Computed values

1. AlCuMg2Se4 (No. 121), under biaxial strain of +3% in the (100) plane, other dimensions fixed: r²SCAN (remark: without LO-TO splitting) highest Γ-point phonon frequency 331 cm-1
2. MgNaO2Rb (No. 15), +1.5% (001) biaxial strain: r²SCAN static dielectric constant κ 11.3
3. Al4CuNi5 (No. 123): r²SCAN calculated bandgap 0.00 eV
4. BaCuMg (No. 187): BLYP (remark: without LO-TO splitting) highest Γ-point phonon frequency 205 cm-1
5. Ge2SnTe2Ti (No. 99): DFT-LDA volume 21.6 Å^3/atom
6. Y3ScO (Pm-3m): HISS volume 23.6 Å^3/atom
7. BaNi2Si (No. 59): HSE12 lowest zone-center optical phonon frequency (negative if imaginary) 49.11 cm-1
8. BaI2O4 (No. 68): GGA-PBEsol volume 20.2 Å^3/atom
9. Mo2S2SeTe (No. 8), under biaxial strain of +2% in the (100) plane, other dimensions fixed: r2SCAN+D3(BJ) mean distance to the closest neighbouring atom 2.494 Å, shortest bond length from S to its first coordination sphere 2.427 Å, maximum first-shell S–neighbour separation r_max 2.438 Å
10. AgNi3 (No. 221), same cell size and shape as Ni3In: GGA-PBEsol (remark: without LO-TO splitting) highest Γ-point phonon frequency 241 cm-1
11. CuIn4Rh (No. 97): MACE-MPA-0 (machine-learned potential) B_0 74 GPa
12. Sr4Sb2O (I4mm), -1.2% biaxial strain in the (001) plane: TM (remark: doubtful) E_strained − E_unstrained 2.876 meV per atom, mean biaxial stress (tension positive) -1.209 GPa
13. NbTe2Ti2 (No. 139), same cell size and shape as Hf2NbTe2: HSE06+D3(BJ) calculated bandgap 0.00 eV
14. Al3As2P (No. 156): r²SCAN direction-averaged hole mass m_h (harmonic mean) 0.304 m_e
15. KPSSe (No. 9), same cell size and shape as KSeAsS: PBE0 highest Gamma-point phonon wavenumber of the calculated cell 556.5 cm-1
16. β′-molybdenum trioxide (No. 14), shear strain of +2.25% between the [010] and [001] directions: r²SCAN (remark: doubtful: the cell may not be fully relaxed) mean distance to the closest neighbouring atom 1.767 Å
17. normal spinel magnesium orthostannate: rigid-ion Morse (force field) volume 11.6 Å^3/atom
18. BiF8HgSb (No. 8): DFT-LDA (remark: doubtful: it includes the strain energy of another functional's geometry) mixing energy relative to HgBi2F8 and HgSb2F8 in the C2/m structure 8.936 meV per atom
19. Sr3PtO4 (I4/mmm): r²SCAN electron effective mass 0.77 m_e
20. Pb2SSe2Sn (No. 164), -2% (10-10) biaxial strain: BEEF-vdW volume 28.5 Å^3/atom
21. Ca8CoPt (No. 225): r²SCAN density ρ 2.731 g cm⁻³, mean distance to the closest neighbouring atom 3.001 Å, unit-cell edge length a 11.18 Å, average distance d_avg from Co to the 6 nearest atoms 2.752 Å, average distance d_avg from Pt to the 6 nearest atoms 2.839 Å
22. As2Cd2Ge2P2PbSn (No. 1): MACE-MPA-0 (machine-learned potential) volume 24.9 Å^3/atom
23. PdZr8 (No. 139): GGA-PBEsol elastic stiffness constant C33 125.1 GPa, elastic stiffness constant C44 32.78 GPa, Poisson's ratio (Voigt–Reuss–Hill average) 0.393, isotropic aggregate V_P 4.325 km s⁻¹, isotropic aggregate V_S 1.816 km s⁻¹, Debye temperature Θ_D from the average sound velocity 221.9 K
24. CaS2Se2Zn3 (No. 160): r2SCAN+rVV10 direction-averaged hole mass m_h (harmonic mean) 0.656 m_e
25. F6GeLiTl (No. 149): r2SCAN+rVV10 electron effective mass 0.85 m_e
26. As2AuBa2Ni (No. 187): GGA-PBEsol Poisson's ratio (Voigt–Reuss–Hill average) 0.300, isotropic aggregate V_P 3.704 km s⁻¹, isotropic aggregate V_S 1.981 km s⁻¹, Debye temperature Θ_D from the average sound velocity 225.2 K
27. rhombohedral yttrium oxyfluoride (No. 166): r2SCANh calculated bandgap 6.38 eV; vs observed: band gap = 7.2 eV (powder)
28. AlAsIn3N2P (No. 1): GGA-PBEsol highest Gamma-point phonon wavenumber of the calculated cell 644.2 cm-1, mixing energy relative to In4N2PAs and Al4N2PAs in the I-4 structure -5.484 meV per atom
29. lithium thioindate (No. 160): GGA-PBEsol elastic stiffness constant C13 18.69 GPa, elastic stiffness constant C33 50.18 GPa, elastic stiffness constant C44 10.69 GPa, Poisson's ratio (Voigt–Reuss–Hill average) 0.321, isotropic aggregate V_P 4.043 km s⁻¹, isotropic aggregate V_S 2.077 km s⁻¹
30. BrCsI3PbRb (No. 44): r2SCAN+SOC volume 50.3 Å^3/atom
31. Ag2MgNi3 (No. 164): GGA-PBEsol enthalpy of formation 0.12 eV/atom
32. ordered In0.5Ga0.5Se (No. 156), shear strain of +4.5% between the [11-20] and [0001] directions: PET-OMat-S+D3(BJ) (machine-learned potential) lowest zone-center optical phonon frequency (negative if imaginary) 15.21 cm-1